Calculated properties

* Ga4GeSb2Se [I-42m]: r2SCAN+rVV10 ΔEf -0.25 eV per atom
* Cu2BeSiTe4 [I-42m]: HSEsol ΔEf -0.25 eV per atom
* BaSr(O2)2 [C2/m]: r2SCAN+rVV10 ΔEf -2.13 eV per atom
* Li3YAs2 [P-3m1]: r²SCAN ΔEf -1.16 eV per atom
* rhombohedral LaFeO3 [R-3c]: r2SCAN+U ΔEf -2.84 eV per atom [measured: LaFeO3 (Pnma): formation enthalpy -1351 kJ/mol (compiled experimental thermochemistry)]
* BaMg2F6 [Pnma]: r²SCAN ΔEf -3.94 eV per atom
* BaIn [Cmcm]: r2SCAN+rVV10 ΔEf -0.59 eV per atom
* SrPd2Au4 [I4/mmm]: r²SCAN ΔEf -0.46 eV per atom
* SrZrSi2O7 [P21/c]: r2SCAN+rVV10 ΔEf -3.39 eV per atom
* Ce2Ir3Al9 [Cmcm]: r²SCAN ΔEf -0.90 eV per atom
* HfZrNiP [P21/m]: r²SCAN ΔEf -1.08 eV per atom
* CuGaTeO6 [P42nm]: r2SCAN+U ΔEf -1.27 eV per atom
* HoCo2Ge2 [I4/mmm]: r²SCAN ΔEf -0.56 eV per atom
* Bi3MgO6 [R-3]: r2SCAN+rVV10 ΔEf -1.52 eV per atom
* α-MnAs: r²SCAN ΔEf -0.45 eV per atom [measured: formation enthalpy -59.9 kJ/mol (powder)]
* Ba2RhCu [P63/mmc]: vdW-DF3-opt2 ΔEf -0.21 eV per atom
* TlPt2Se3 [P-3m1]: r2SCAN+rVV10 ΔEf -0.50 eV per atom
* NaPb4S5 [Immm]: r2SCAN+rVV10 ΔEf -0.73 eV per atom
* LaPt4In [F-43m]: r²SCAN ΔEf -0.89 eV per atom
* Sr4PtCu3 [Pmm2]: r²SCAN ΔEf -0.29 eV per atom
* Ba3Sc4O9 [R-3]: HSE ΔEf -3.35 eV per atom
* Al6C3N2 [R-3m]: r²SCAN ΔEf -0.68 eV per atom
* Ti6TlBi [Pm-3]: r²SCAN ΔEf -0.13 eV per atom
* ScZrPb [P4/nmm]: r²SCAN ΔEf -0.48 eV per atom
* KAlTe2 [I4/mcm]: HSE ΔEf -0.93 eV per atom
* Pt3Se4 [R-3m]: r²SCAN ΔEf -0.39 eV per atom
* Ba6Ga2O [P21/c]: HSE ΔEf -0.73 eV per atom
* Ga2SnO4F2 [Pnma]: HSE ΔEf -2.06 eV per atom
* Ac3SnSe2 [C2/c]: r2SCAN+rVV10 ΔEf -1.79 eV per atom
* InNb3O9 [P21/c]: r2SCAN+rVV10 ΔEf -2.66 eV per atom
* Ag5BiO4 [P21/c]: r²SCAN ΔEf -0.45 eV per atom
* Nd3Cu4Sn2Ge2 [Immm]: r²SCAN ΔEf -0.65 eV per atom